DFT results

As measured, TaSe2 (R3m) has a band gap of 0 eV (a metal, no gap). Calculations on 3R-tantalum diselenide with r2SCAN+rVV10 yield a calculated minimum direct band gap of 0.29 eV and a calculated band gap in the presence of spin-orbit coupling of 0.00 eV.
With DFT-r2SCAN, we obtain for the (114) EuBi2O4Br surface (P4/mmm) (BiO2 termination above EuBr) a shift of the outer Bi atoms toward the vacuum, relative to the slab midplane of 0.00 Å and a shift of the outer O atoms toward the vacuum, relative to the slab midplane of -0.13 Å.
With DFT-HSE06, we obtain for H in an interstitial position in SrLaAgSe2S (Cmcm) a transition level ε(+/-) measured from the VBM of 1.45 eV and a transition level ε(+/-) measured down from the CBM of 0.86 eV.
Calculations on the (010) surface of Sc2TeSe2 (Immm) (ending in Sc2TeSe2 over Sc2TeSe2, from the bulk band edges) with DFT-HSE06 yield an E_vac − E_VBM of 5.55 eV.
With r2SCAN+U, we obtain for the (001) ZnMoF5 surface (C2/c) (half a layer of ZnF termination above F, from the bulk band edges) a CBM depth below vacuum of 4.66 eV.
Calculations on the (103) TaNb2Mo3 surface (P4/mmm) (TaNb2Mo3 termination above TaNb2Mo3) with DFT-r2SCAN yield a work function of 4.54 eV.
Calculations on a native Sr interstitial in Sr4Nb2O9 (P6_3/m) with r2SCAN with HSE06 band edges (remark: further charges may be stable) yield an emission FWHM at room temperature for hole capture in charge state +1 of 0.67 eV.
Calculations on Pm substituting for Y in yttrium scandate (Ibca) (site 8e, (x, y, z) = (0, 0.25, 0.04), μ limit with the lowest defect E_form) with r2SCAN with HSE06 band edges (remark: further charges may be stable) yield a formation energy (EF = Eg/2) of 0.44 eV.
With DFT-r2SCAN, we obtain for the Cl-H pair (Cl_O–H_i) in beta-gallium(III) oxide an E_bind for (Cl_O–H_i)•• formed from Cl_O• + H_i• (> 0 is attractive) of -0.34 eV.
With DFT-r2SCAN, we obtain for the (111) surface of MnFeB2 (Amm2) (ending in B over Mn) a work function of 4.82 eV.
Calculations on a neutral missing Y atom in YBiO4 (C2/c) (at the Y-rich extreme) with DFT-r2SCAN yield an unrelaxed defect formation energy of 16.88 eV and a variation of the total magnetic moment of 1 μB.
Calculations on Ni on Sn's site in Ag2CdSnSeS3 (Cm) (in the growth that favours it most) with r2SCAN+rVV10 with HSE06 band edges (remark: further charges may be stable) yield an E_form at the VBM (q = +2) of 1.89 eV, an E_form at the VBM (q = -1) of 2.34 eV and an E_form at the VBM (q = -2) of 3.61 eV.
Calculations on the Al-vacancy pair (Al_Zn–v_O) in IGZO (P2/m) (chemically ordered alloy) with DFT-HSE06 yield an E_bind for Fermi level at the valence band maximum (> 0 is attractive) of -0.85 eV, an E_bind for Fermi level in the middle of the gap (> 0 is attractive) of -0.85 eV, an E_bind for Fermi level at the conduction band minimum (> 0 is attractive) of -0.42 eV and an E_bind for neutral defects (> 0 is attractive) of -0.42 eV.
Calculations on the Si-vacancy pair (Si_C–v_C) in 4H-silicon carbide (P6_3mc) with DFT-HSE06 (remark: Si_C–v_C can rearrange into a lower defect) yield an E_bind for Fermi level at the valence band maximum (> 0 is attractive) of 0.33 eV, an E_bind for Fermi level in the middle of the gap (> 0 is attractive) of 1.25 eV and an E_bind for neutral defects (> 0 is attractive) of 1.52 eV.
Calculations on the (01-12) surface of Rb3Cr(OH)6 (R-3c) (ending in half a plane of Rb over H, from the bulk band edges) with r2SCAN+U yield a CBM depth below vacuum of 0.10 eV.
With r2SCAN with HSE06 band edges, we obtain for Ce substituting for Sr in Sr3InRhO6 (R-3c) (remark: further charges may be stable) a transition level ε(2+/+) measured from the VBM of 1.32 eV, a transition level ε(2+/+) measured down from the CBM of 2.00 eV, a transition level ε(+/0) measured from the VBM of 2.81 eV and a transition level ε(+/0) measured down from the CBM of 0.51 eV.
Calculations on a random alloy of Pt0.75Rh0.25 (Fm-3m) with DFT-r2SCAN yield a formation energy from the elements of -0.01 eV per atom.
With DFT-r2SCAN, we obtain for the (110) surface of Dy2MgGe2 (P4/mbm) (ending in half a plane of Mg over Dy) a shift of the outer Mg atoms toward the vacuum, relative to the slab midplane of -0.10 Å.
With r2SCAN+rVV10, we obtain for the (101) Hg2ZnTe3 surface (Cc) (Te termination above Hg2ZnTe) a surface energy γ̄ (mean of top and bottom surfaces) of 0.31 J/m2 and an average isotropic surface stress (positive = tensile) of 0.3 N/m.
Calculations on a dilute Ca solute in CoRu (Pmma) with DFT-r2SCAN (remark: it replaces Ru; with a chemical potential of 0.0 eV for the replaced atom) yield a heat of solution ΔH_sol from the pure element of 1.92 eV.
With r2SCAN+rVV10 with HSE06 band edges, we obtain for Sn substituting for In in In2AlAs3 (I-4m2) a transition level ε(+/0) measured from the VBM of 1.11 eV and a transition level ε(+/0) measured down from the CBM of 0.01 eV.
With DFT-HSE06, we obtain for a random alloy of SrBi0.5Sb1.5O6 (P-31m) a calculated band gap of 3.67 eV.
With r2SCAN with HSE06 band edges, we obtain for a missing O atom in Lu(SeO3)F (P2_1/m) (Wyckoff position 2e at (0.08, 0.25, 0.47)) (remark: further charges may be stable) a ZPL energy for electron capture by the +1 charge state of 3.33 eV, an E_rel (e⁻ capture at q = +1) of 1.11 eV, an avg. phonon energy (e⁻ capture at q = +1) of 68 meV, a lower bound on the Huang–Rhys factor S for electron capture in charge state +1 of 16.3, a classical electron capture barrier ΔEb (initial charge +1) of 1.11 eV and a free-to-bound emission peak (radiative electron capture, initial q = +1) of 2.22 eV.
Calculations on the (010) Zn3TeSe2 surface (Cc) (ZnTeSe termination above Zn, from the bulk band edges) with DFT-HSE06 yield a CBM depth below vacuum of 3.73 eV.
Calculations on the (100) surface of YAgSn2S4 (P2/m) (ending in half a plane of YSn over 2 S) with DFT-r2SCAN yield a shift of the outer Sn atoms toward the vacuum, relative to the slab midplane of 0.45 Å and a shift of the outer Y atoms toward the vacuum, relative to the slab midplane of -1.83 Å.
Calculations on Mg vacancy in MgCd2ZnTe4 (I-4) (in the growth that favours it most) with r2SCAN+rVV10 with HSE06 band edges (remark: further charges may be stable) yield an E_form at the VBM (q = 0) of 1.94 eV, an E_form at the VBM (q = -1) of 2.37 eV and an E_form at the VBM (q = -2) of 3.18 eV.
With DFT-r2SCAN, we obtain for a dilute Cu solute in γ-TiAl (P4/mmm) (remark: it replaces Al; with a chemical potential of -0.74 eV for the replaced atom) a heat of solution ΔH_sol from the pure element of -0.09 eV.
Calculations on the (001) surface of Ga2GeS (I-42d) (ending in half a plane of Ga over GeS, from the bulk band edges) with DFT-r2SCAN yield a CBM depth below vacuum of 3.74 eV.
Calculations on a neutral missing Sm atom in SmZn12 (I4/mmm) (at the Sm-rich extreme) with DFT-r2SCAN yield a formation energy E_f of 4.02 eV.
With DD-RSH-CAM, we obtain for H in an interstitial position in Ti2Ru3As2 (R3m) (remark: further charges may be stable) a transition level ε(+/-) measured from the VBM of 0.52 eV and a transition level ε(+/-) measured down from the CBM of 0.04 eV.
With DFT-r2SCAN, we obtain for the (103) U2O2Te surface (I4/mmm) (O termination above U) an isotropic surface stress f (tensile positive) of 1.2 N/m.
Calculations on Dy substituting for Zn in ZnAlAsSe (R3m) with r2SCAN with HSE06 band edges (remark: 4f levels left out) yield a transition level ε(+/-) measured from the VBM of 2.22 eV and a transition level ε(+/-) measured down from the CBM of 0.20 eV.